Simulation summary

The point defect Sb_{Ge} (site 1 of 2) in GeSi5 in Cm, No. 8 (doped with 25% antimony) was studied in r2SCAN, where its lattice constant a equals 10.79 Å, its lattice constant b equals 3.945 Å, its lattice constant c equals 12.64 Å, its mean distance from the doped site to its 4 nearest neighbours equals 2.581 Å and its change in volume per atom equals 1.778 %. Within PBE, CGe2Si2Sn in P3m1, No. 156 is found to have a lattice constant a of 3.811 Å and a lattice constant c of 19.23 Å. Within PBE, Mn substituting for Ti in Ti2CoNiSi8 in Cmmm (1 in 4) is found to have a lattice constant a of 7.136 Å, a lattice constant b of 13.62 Å, a lattice constant c of 3.566 Å, a mean distance from the doped site to its 8 nearest neighbours of 2.551 Å and a change in volume per atom of -2.258 %. Measurements on Au5Sr (P6/mmm) find a = 5.627, c = 4.616 Å (diffraction). Within r2SCAN, Au5Sr in P6/mmm, No. 191 is found to have a lattice constant a of 5.641 Å and a lattice constant c of 4.635 Å. GaIn2Sb3 in I-4m2, No. 119 was studied in PBEsol, where its lattice constant a equals 4.528 Å, its lattice constant c equals 19.09 Å, its density equals 5.641 g/cm³, its mean distance to the nearest neighbour equals 2.747 Å and its shortest distance between two atoms equals 2.689 Å. Within PBE, CNa4O6Zr in C2, No. 5 is found to have a lattice constant a of 11.14 Å, a lattice constant b of 6.020 Å, a lattice constant c of 6.304 Å, a density of 2.734 g/cm³, a mean distance to the nearest neighbour of 1.832 Å and a β of the conventional cell of 123.2 °. Within PBE, the point defect Cl_{O} (6-fold site) in strontium gallium tantalate (Sr2GaTaO6) in I4/m, No. 87 (site fraction 1/24) is found to have a lattice constant a of 5.605 Å, a lattice constant c of 8.349 Å, a mean distance from the doped site to its 2 nearest neighbours of 2.401 Å and a change in volume per atom of 3.515 %. Within PBE, the point defect N_{Ge} in germanium (Ge) (doped with 1.85% nitrogen) is found to have a lattice constant a of 5.731 Å, a mean distance from the doped site to its 4 nearest neighbours of 2.170 Å and a change in volume per atom of -1.837 %. Co7Ge6Hf4 in Im-3m, No. 229 was studied in PBEsol, where its lattice constant a equals 7.747 Å. Within PBEsol, Fe substituting for Pt in Pt2Si in Fmmm (under +1.2% of biaxial strain in the (110) plane, 1 in 16) is found to have a lattice constant a of 5.499 Å, a lattice constant b of 5.622 Å, a lattice constant c of 6.022 Å, a mean distance from the doped site to its 10 nearest neighbours of 2.664 Å and a change in volume per atom of -0.377 %. Experimentally, Cs2TeCl6 (Fm-3m) has a = 10.45 Å (J1_1 (K2PtCl6 type)). vacancy-ordered double perovskite cesium tellurium chloride was studied in PBE, where its lattice constant a equals 10.81 Å. In experiments on LaScO3 (Pnma), a = 5.791, b = 8.095, c = 5.68 Å (diffraction, on the paper's own axes) and the density is 5.786 g/cm³ (perovskite, from unit-cell volume). perovskite lanthanum scandate was studied in PBEsol, where its lattice constant a equals 5.764 Å, its lattice constant b equals 8.039 Å, its lattice constant c equals 5.639 Å, its density equals 5.894 g/cm³, its mean distance to the nearest neighbour equals 2.144 Å and its shortest distance between two atoms equals 2.085 Å. Te3V2 in R-3, No. 148 was studied in PBE, where its lattice constant a equals 6.847 Å, its lattice constant c equals 18.47 Å, its density equals 6.441 g/cm³, its mean distance to the nearest neighbour equals 2.752 Å and its mean distance from V to its 6 nearest neighbours equals 2.761 Å. Within PBE+D3(BJ), Sb substituting for Se (next to 1 As and 2 Hg) in Hg3AsSe4I in P63mc (1 in 16) is found to have a lattice constant a of 7.769 Å, a lattice constant c of 9.823 Å, a mean distance from the doped site to its 3 nearest neighbours of 2.755 Å and a change in volume per atom of 0.323 %. GaP2Sb in Ima2, No. 46 was studied in PBEsol, where its lattice constant a equals 7.697 Å, its lattice constant b equals 9.599 Å, its lattice constant c equals 9.469 Å, its density equals 4.812 g/cm³, its mean distance to the nearest neighbour equals 2.433 Å and its shortest distance between two atoms equals 2.379 Å. Within PBEsol, CCrN3Ti3 in Cm, No. 8 is found to have a lattice constant a of 9.773 Å, a lattice constant b of 2.981 Å, a lattice constant c of 5.116 Å, a density of 5.649 g/cm³, a mean distance to the nearest neighbour of 2.052 Å and a β of the conventional cell of 100.1 °. Within r2SCAN, the point defect As_{P} (6-fold site) in CrPTi in P-62m, No. 189 (doped with 16.7% arsenic) is found to have a lattice constant a of 6.401 Å, a lattice constant c of 3.272 Å, a mean distance from the doped site to its 6 nearest neighbours of 2.372 Å and a change in volume per atom of 1.939 %. The point defect Ta_{Mo} in C15 Mo2Zr (site fraction 1/16) was studied in PBEsol, where its lattice constant a equals 7.541 Å, its mean distance from the doped site to its 6 nearest neighbours equals 2.697 Å and its change in volume per atom equals 0.651 %. The point defect N_{O} (next to 2 Si) in O6Si2Ti in C222, No. 21 (doped with 16.7% nitrogen) was studied in PBEsol, where its lattice constant a equals 5.213 Å, its lattice constant b equals 9.390 Å, its lattice constant c equals 5.906 Å, its mean distance from the doped site to its 2 nearest neighbours equals 1.683 Å and its change in volume per atom equals 2.361 %. Within PBE+D3(BJ), the point defect Si_{Bi} (site 3 of 3) in Bi3SbSe2Te4 in Cm, No. 8 (site fraction 1/9) is found to have a lattice constant a of 7.349 Å, a lattice constant b of 4.233 Å, a lattice constant c of 19.82 Å, a mean distance from the doped site to its 6 nearest neighbours of 2.887 Å and a change in volume per atom of -1.949 %. Within PBEsol, Al2AsSb in C222, No. 21 is found to have a lattice constant a of 5.930 Å, a lattice constant b of 17.71 Å and a lattice constant c of 5.924 Å. When Ag (Fm-3m) is measured, a = 4.09 Å (fcc, in calcined multiphase oxide composite powder, XRD Rietveld refinement) and the density is 10.5 g/cm³ (cubic close-packed). Within PBEsol, Ag in Fm-3m is found to have a lattice constant a of 4.051 Å, a density of 10.78 g/cm³, a mean distance to the nearest neighbour of 2.865 Å and a shortest distance between two atoms of 2.865 Å. The point defect Cl_{S} in demicheleite-(I) (bismuth sulfoiodide) (site fraction 1/8) was studied in PBE+D3(BJ), where its lattice constant a equals 8.396 Å, its lattice constant b equals 4.213 Å, its lattice constant c equals 10.12 Å, its mean distance from the doped site to its 3 nearest neighbours equals 2.891 Å and its change in volume per atom equals 0.091 %. Within PBEsol, TaW7 in P-4m2, No. 115 is found to have a lattice constant a of 5.055 Å, a lattice constant c of 5.056 Å, a density of 18.87 g/cm³, a mean distance to the nearest neighbour of 2.598 Å and a mean distance from Ta to its 14 nearest neighbours of 2.937 Å.